DFT results

Formula & Space group & Case & expt. & Theory & Remark & Result \\
\hline
Al3Ti6CN2 & C2/m, monoclinic & on the lattice of Hf6Al3CN2 & - & DFT (PBEsol) & - & average DOS within approximately ±0.4 eV of the Fermi level 0.657 states/eV per atom \\
NiRbSbF6 & P3, trigonal & - & - & DFT (PBEsol) & without LO-TO splitting & highest Γ-point phonon frequency 452 cm-1 \\
GaInN2 & R3m, rhombohedral & at 4 GPa & - & DFT (PBEsol) & - & volume 13.1 Å3/atom \\
lithium thioindate & P-4m2, tetragonal & - & - & DFT (PBEsol) & - & c13 32.75 GPa; c33 48.35 GPa; c44 21.24 GPa; Hill-averaged Poisson ratio 0.323; isotropic aggregate V_P 4.322 km/s; transverse sound velocity v_t of the polycrystalline aggregate 2.210 km/s \\
SrSb3 & C2/m, monoclinic & - & - & DFT (PBEsol) & - & volume 32.2 Å3/atom \\
HgCd3S4 & R3m & - & - & hybrid DFT (HSE06) & - & theoretical E_g 1.48 eV \\
Ga3InP4 & P-43m, cubic & on the lattice of InGa3As4 & - & DFT (PBEsol) & without LO-TO splitting & highest Γ-point phonon frequency 313 cm-1 \\
diamond cubic tin & - & +2% biaxial strain in the (111) plane & unstrained Sn (Fd-3m): volume = 34.19 Å³/atom (diffraction) & optB88-vdW & - & volume 37.6 Å3/atom \\
Cu2Ni3La & P6/mmm, hexagonal & +1.2% biaxial strain in the (0001) plane & unstrained Cu2Ni3La (Haucke compound, P6/mmm): band gap = 0 eV (a metal, no gap) & hybrid DFT (HSE06) & - & theoretical E_g 0.00 eV \\
InLi5F8 & I-4m2, tetragonal & - & - & DFT (r2SCAN) & - & hole effective mass (harmonic mean over directions) 3.640 mₑ; Voigt–Reuss–Hill shear modulus 37.97 GPa; Young's modulus (Voigt–Reuss–Hill average) 98.99 GPa; Hill-averaged Poisson ratio 0.303; isotropic aggregate V_P 5.954 km/s \\
CuRh2Sc & P4/mmm, tetragonal & - & - & hybrid DFT (HSE06) & - & theoretical E_g 0.00 eV \\
GaTi4O2S & P-6m2, hexagonal & - & - & DFT (r2SCAN) & - & crystal density 5.445 g cm⁻³; mean nearest-neighbour distance 2.265 Å; lattice parameter along the a axis 2.985 Å; lattice parameter c 12.85 Å; mean bond length between the O site and its 6 nearest neighbours 2.167 Å \\
HfZr2S2Se4 & P3m1 & +1.5% biaxial strain in the (0001) plane & - & HSE06+D3(BJ) & - & volume 23.5 Å3/atom \\
In2ZrF6 & P-3m1 & -3.6% biaxial strain in the (0001) plane, other dimensions held & - & hybrid DFT (HSE06) & - & theoretical minimum direct band gap 4.434 eV \\
BaCaH2N2 & I41md & - & - & DFT (LDA) & - & conduction-band effective mass 0.30 mₑ \\
SnAg5 & R32, rhombohedral & on the lattice of Pd5Sn & - & DFT (PBEsol) & - & theoretical E_g 0.00 eV \\